Bi1 Ge1 In1 Se4, two-dimensional (2D) nanosheet by PBE -> electron affinity χ 5.0 eV
cubic SrTiO3 (space group Pm-3m), -1.5% uniaxial strain along [001] by AM05 -> strain-induced change in total energy 2.593 meV atom⁻¹, uniaxial tensile stress (negative in compression) -4.778 GPa
AuCu2I3 (space group P3m1), -2.4% uniaxial strain along [11-20] by PBEsol -> orientationally averaged effective hole mass (harmonic average) 0.315 m_0, strain-induced change in total energy 1.715 meV atom⁻¹, uniaxial tensile stress (negative in compression) -0.768 GPa
Pb3MgSnS5 (space group I4mm) by PET-OMAD-S (machine-learned potential) -> lowest zone-center optical phonon frequency (negative if imaginary) -91.68 cm^-1
Al1 Au1 O12 Sb4 (space group No. 10) by PBEsol (remark: doubtful: it includes the strain energy of another functional's geometry) -> E_form -1.2 eV/atom
Ga3 In2 P5 (space group No. 160) by PBEsol -> electron effective mass m* 0.08 m_0
Co1 Ge1 Ho2 Si3 (space group No. 63) by PBE -> unit-cell parameter a 3.828 Å, b lattice parameter 35.75 Å, c lattice constant 3.811 Å
Al1 In3 O6 (space group No. 146) by PBE -> electron effective mass m* 0.21 m_0
hexagonal BN, (0001) in-plane biaxial strain of +1% by GW (G₀W₀@PBE) -> theoretical E_g^dir 5.005 eV [experiment: BN (hexagonal (layered), P63/mmc): smallest direct gap = 6.42 eV (film, 300 K, photocurrent excitation spectroscopy)]
V6GeSi (space group Pm-3) by PBEsol -> E_form -0.4 eV/atom
Hf2 N1 (space group No. 136) by PBEsol -> ρ 13.62 g/cc, average distance from each atom to its closest neighbor 2.212 Å, unit-cell parameter a 5.295 Å, c lattice constant 3.225 Å, average distance from the Hf site to its 3 nearest neighbors 2.220 Å
Al6 As6 Ga1 P1 (space group No. 8) by AM05 (remark: doubtful) -> electron effective mass m* 0.33 m_0
Au1 Li1 O6 Ta2 (space group No. 146) by SevenNet-0+D3(BJ) (machine-learned potential) -> E_form -2.2 eV/atom
Ba2 Ga1 O6 Ta1 (space group No. 123), (100) in-plane biaxial strain of +1.2% by MACE-MPA-0 (machine-learned potential) -> lowest zone-center optical phonon frequency (negative if imaginary) -83.73 cm^-1
Mo1 O1 S1 (space group No. 216), applied [001]–[110] shear of +1.8% by SCAN -> magnetization M 0.7 μB per atom
Y2S3, sheet, on the lattice of Y2Se3 by HSE06@PBE -> electron affinity χ 3.9 eV
HfTi4C2N3 (space group R3m), +0.5% biaxial strain in the (0001) plane by GFN1-xTB (tight binding) -> V/N 10 A^3/atom
hcp Cd (space group P63/mmc) by AM05 -> D(E) averaged from about 0.2 eV below to about 0.2 eV above E_F 0.224 states/eV per atom, mean magnitude of the group velocity on the Fermi surface 14.10 10⁵ m/s
Mo1 N1 Ti1 (space group No. 160) by PET-OMAD-S (machine-learned potential) -> E_form -1.0 eV/atom
Hf1 Ni6 Zr1 (space group No. 187) by PBE -> D(E) averaged from about 0.2 eV below to about 0.2 eV above E_F 0.268 states/eV per atom
Bi3 Ga2 In1 (space group No. 156), (0001) in-plane biaxial strain of -1.6% by r²SCAN -> D(E) averaged from about 0.2 eV below to about 0.2 eV above E_F 0.093 states/eV per atom
Fe2 Ni3 Pd1 Pt2 (space group No. 25), uniaxial [001] strain of -1.5% by PBEsol -> magnetization M 1.2 μB per atom
N3 Nb1 Ta2 (space group No. 189) by r²SCAN -> V/N 12 A^3/atom
S2 Sn1 (space group No. 227) by r²SCAN+D3(BJ) -> V/N 23 A^3/atom
Cl6 K1 Rb1 Ti1 (space group No. 216), uniaxial [001] strain of +0.5% by PBE -> V/N 29 A^3/atom
Co1 F5 Li5 O1 (space group No. 65) by r²SCAN -> magnetization M 0.2 μB per atom
ZnP2O6 (space group Cc), +1% biaxial strain in the (001) plane by PBEsol -> theoretical energy gap 4.8 eV
SiC (space group P-6m2) by PET-OMat-S (machine-learned potential) -> ΔE relative to P63mc (form 1) 1315 meV atom⁻¹
Re1 S4 Ti1 (space group No. 187), external pressure of 1.5 GPa by rev-vdW-DF2 -> D(E) averaged from about 0.2 eV below to about 0.2 eV above E_F 0.720 states/eV per atom, degree of spin polarisation around E_F 18.40 %, maximum atom-resolved spin moment 0.178 Bohr magnetons
Ga3 In5 Se5 Te3 (space group No. 8), uniaxial [010] strain of -2% by PBE+D3(BJ) -> maximum first-shell bond length around tellurium 2.816 Å, average transverse strain 0.496 %
Ge1 Sc2 Se2 Te2 (space group No. 166) by SevenNet-l3i5 (machine-learned potential) -> bulk modulus B 14 GPa
hcp Mg, external pressure of 4 GPa by MEAM (force field) -> lowest zone-center optical phonon frequency (negative if imaginary) 150.3 cm^-1